With r2SCAN, we obtain for V2ZrCaO8 (No. 82) a heat of formation of -3.05 eV/atom. Calculations on LiSi3P3 (No. 55) with r2SCAN yield a net spin moment of 0.00 μB/atom. Calculations on RbTaB2O6 (Pmn21) with HSE06 yield a computed smallest direct gap of 5.46 eV and a computed band gap with SOC of 5.12 eV. With r2SCAN+rVV10, we obtain for BaZnO2 (barium zincate) (No. 152) an elastic shear modulus of 36 GPa and a Young's modulus of elasticity of 97 GPa. With r2SCAN, we obtain for the (120) surface of La3ZnN (Pnma) a surface formation energy of 0.91 J/m^2. With RPA, on RPBE's structures, we obtain for the (0001) facet of Hf2YB6 (No. 191) (sites: 1) an adsorption energy ΔE_ads of H at the random-phase approximation (RPA) level of -1.18 eV. Measurements on AgTl3Te2 (P21/c) find a formation enthalpy of -149.1 kJ/mol (298 K, EMF). With r2SCAN+rVV10, we obtain for AgTl3Te2 (No. 14) a heat of formation of -0.29 eV/atom. With r2SCAN, we obtain for AlNi8Lu3 (No. 194) a heat of formation of -0.47 eV/atom. Calculations on AlPt4Fe3 (No. 123) with r2SCAN yield a volume of 14.0 Å^3/atom. With r2SCAN+rVV10, we obtain for Sc6CoTbI12 (No. 148) a volume of 33.0 Å^3/atom. With r2SCAN, we obtain for GdIr2B2 (Fddd) an elastic shear modulus of 53 GPa and a Young's modulus of elasticity of 145 GPa. Calculations on CoPbLiO4 (No. 74) with r2SCAN+U yield a mass density of 6.90 g/cm³ and an E_compound − E_competing phases of 58 meV per atom. With r2SCAN, we obtain for YCa (No. 166) (remark: the magnetic order is undecided) a net spin moment of 0.32 μB/atom. Measurements on MgB7 (Imma) find a density of 2.59 g/cm³ (MgAlB14 type, powder). With r2SCAN+rVV10, we obtain for MgB7 (magnesium heptaboride) (No. 74) a mass density of 2.64 g/cm³, an E_compound − E_competing phases of -32 meV per atom and a cohesive energy per atom of 5.90 eV/atom. With HSE06, we obtain for Lu8Bi7TaO32 (C2) a heat of formation of -2.15 eV/atom. Calculations on the (10-11) surface of Rh6CdSi3As (P-6m2) with RPBE yield a RPBE adsorption energy of CO of -1.84 eV. With r2SCAN, we obtain for Hf2CeN4 (No. 62) a mass density of 10.27 g/cm³, an E_compound − E_competing phases of 44 meV per atom and a cohesive energy per atom of 6.91 eV/atom. With a search for surface states (r2SCAN), we obtain for Ba6Ga2O10 (No. 87) a computed total extent of surface states into the band gap of 0.26 eV, a computed band gap narrowing due to occupied surface states of 0.26 eV and a computed extent of unoccupied surface states into the band gap of 0.00 eV. Calculations on the (201) facet of SnBa15O4F24 (No. 8) with r2SCAN yield a surface formation energy of 0.36 J/m^2. Calculations on NaLaC2O6 (No. 26) with r2SCAN yield a volume of 12.0 Å^3/atom. Calculations on the (10-12) surface of Ba6Pd2Ag (P-31m) with r2SCAN yield a surface formation energy of 0.42 J/m^2. Experimentally, Au (Fm-3m) has a mean surface energy of 1.41 J/m² (at melting point, in vacuum, zero creep). Calculations on the (110) facet of Au (gold) (No. 225) with RPBE yield a surface formation energy of 0.60 J/m^2. Experiment gives ZnCN2 (I-42d) a volume of 13.16 Å³/atom (293 K, diffraction). With r2SCAN, we obtain for ZnCN2 (zinc cyanamide) (No. 166) a volume of 10.6 Å^3/atom. With r2SCAN, we obtain for Ir3Sr2O8 (No. 166) a net spin moment of 0.07 μB/atom. With r2SCAN, we obtain for the (201) facet of Ni3O4 (No. 65) a WF of 5.52 eV. With r2SCAN+rVV10, we obtain for Hg8ReAs7P8 (No. 1) a mass density of 7.52 g/cm³, an E_compound − E_competing phases of 212 meV per atom and a cohesive energy per atom of 2.53 eV/atom. Calculations on the (110) facet of Rh3Te2 (No. 63) with RPBE yield a RPBE adsorption energy of O of 1.402 eV, a RPBE adsorption energy of OOH of 3.88 eV and a RPBE ΔΔE_ads (O − OOH) of -2.48 eV. With r2SCAN, we obtain for the (010) surface of TlTiWO5F (Ima2) a VBM depth below vacuum of 7.61 eV. Calculations on GaCaN (No. 129) with PBEsol yield an elastic shear modulus of 58 GPa and a Young's modulus of elasticity of 141 GPa. Calculations on a H_i center in antifluorite dimagnesium carbide with the study of a defect in DD-RSH-CAM (with r2SCAN's lattice and size correction) yield a DD-RSH-CAM acceptor transition level of the defect relative to the valence band maximum of 1.47 eV, a DD-RSH-CAM depth of the defect's deepest level from the nearer band edge of 0.08 eV, a DD-RSH-CAM donor ionization energy of interstitial hydrogen (level below E_C) of 0.08 eV and a formation energy of interstitial H⁺ with the Fermi level at the valence band maximum (DD-RSH-CAM, H2 gas reference) of -0.12 eV. Calculations on orthorhombic silver aluminum oxide with r2SCANh yield a net spin moment of 0.00 μB/atom. With r2SCAN, we obtain for the (21-30) surface of Sc3CuAl3Si2 (P-62m) a surface formation energy of 1.45 J/m^2.